First-principles data

Calculations on Sr2OTe (space group P4/nmm) with GGA-PBEsol yield an electron effective mass m* of 0.34 m_e.
Calculations on gamma-GaSe with HLE17 yield a hole effective mass mh* harmonically averaged over directions of 0.449 m_e. In the lab, GaSe (phase not stated) shows a hole mass of 0.5 m_e (density-of-states, approximate value, p-type, Hall constant).
Calculations on Co4PtFeMn4 (space group P4mm) with r²SCAN yield a mean atomic volume of 12 A^3/atom.
With GW (G₀W₀@r2SCAN), we obtain for ordered GeSe0.75Te0.25 (space group Pm) (+1.6% uniaxial strain along [010], other dimensions held) a calculated minimum vertical band gap of 1.240 eV.
Calculations on Ga2InB2Sb5 (space group R3m) with MACE-MPA-0 (machine-learned potential) yield an E_form of 0.2 eV atom⁻¹.
With BEEF-vdW, we obtain for InHCl2 (space group P21/m) an E_form of -0.8 eV atom⁻¹.
Calculations on SbGaO3 (space group Pm-3m) with LDA (VWN) (remark: doubtful) yield a hole effective mass mh* harmonically averaged over directions of 1.326 m_e.
Calculations on Li2IrMg (space group I4/mmm) with PET-MAD-S 1.6 (machine-learned potential) yield a second-order elastic constant C11 of 75.80 GPa, a second-order elastic constant C12 of 116.4 GPa, a second-order elastic constant C13 of 43.90 GPa, a second-order elastic constant C33 of 76.15 GPa and a second-order elastic constant C44 of 39.32 GPa.
Calculations on Mg4ZnS4Se (space group R3m) with r²SCAN yield a mean atomic volume of 23 A^3/atom.
Calculations on PbO2 (space group Pnma) (-1.5% biaxial strain in the (010) plane) with MACE-MPA-0 (machine-learned potential) yield an energy relative to the unstrained structure of 3.108 meV/atom and a direction-averaged in-plane stress σip (positive for tension) of -2.378 GPa.
Calculations on TiV4C5 (space group R-3m) (-1% biaxial strain in the (0001) plane) with r2SCAN+D3(BJ) yield a D(E) averaged from about 0.2 eV below to about 0.2 eV above EF of 0.398 states/eV per atom, an energy relative to the unstrained structure of 3.865 meV/atom and a direction-averaged in-plane stress σip (positive for tension) of -7.042 GPa.
With r²SCAN, we obtain for NbBiO4 (space group Cmc21) (+1% uniaxial strain along [100]) a mean atomic volume of 14 A^3/atom. When unstrained NbBiO4 (P-1) is measured, the volume is 13.55 Å³/atom (diffraction).
With MACE-MPA-0 (machine-learned potential), we obtain for InLaSrO4 (space group I4mm) (remark: without LO-TO splitting) a highest phonon wavenumber at q = 0 (without LO–TO splitting) of 666 cm-1.
With HSE, we obtain for ZnRh6Ir (space group P4/mmm) (remark: without LO-TO splitting) a highest phonon wavenumber at q = 0 (without LO–TO splitting) of 246 cm-1.
Calculations on AlCuNiPt (space group Pmmm) with WC yield a D(E) averaged from about 0.2 eV below to about 0.2 eV above EF of 0.263 states/eV per atom and a Fermi velocity averaged over the Fermi surface of 4.606 10⁵ m/s.
Calculations on AlAu2BSe4 (space group I-4) with r2SCAN+D3(BJ) yield an electron effective mass m* of 0.10 m_e.
With r²SCAN, we obtain for Cd4SSe2Te (space group P4/mmm) (at 3 GPa) a D(E) averaged from about 0.2 eV below to about 0.2 eV above EF of 0.091 states/eV per atom.
Calculations on Ga3Al2P2Sb3 (space group I-4m2) (+4.5% shear strain between [110] and [001]) with HSE yield a calculated Eg of 0.9 eV.
Calculations on ordered AlSe0.5S0.5 (space group P-3m1) with DFT-LDA yield an E_form of -0.8 eV atom⁻¹.
With rVV10, we obtain for C12H12N2Te2 (space group P-1) (at 1 GPa) a hole effective mass mh* harmonically averaged over directions of 0.947 m_e.
Calculations on AuAgLa2O4 (space group P-1) (-1% uniaxial strain along [010]) with GGA-PBEsol yield a mean atomic volume of 18 A^3/atom.
With SevenNet-l3i5 (machine-learned potential), we obtain for ZnCuS2O8 (space group C2/m) (+1.5% biaxial strain in the (001) plane) an energy relative to the unstrained structure of 2.167 meV/atom and a direction-averaged in-plane stress σip (positive for tension) of 1.951 GPa.
With HSE, we obtain for AlAuSe2 (space group R-3m) an E_form of -0.6 eV atom⁻¹.
Calculations on GaCr3N (space group Cmcm) with r²SCAN (remark: doubtful) yield a mean atomic volume of 12 A^3/atom.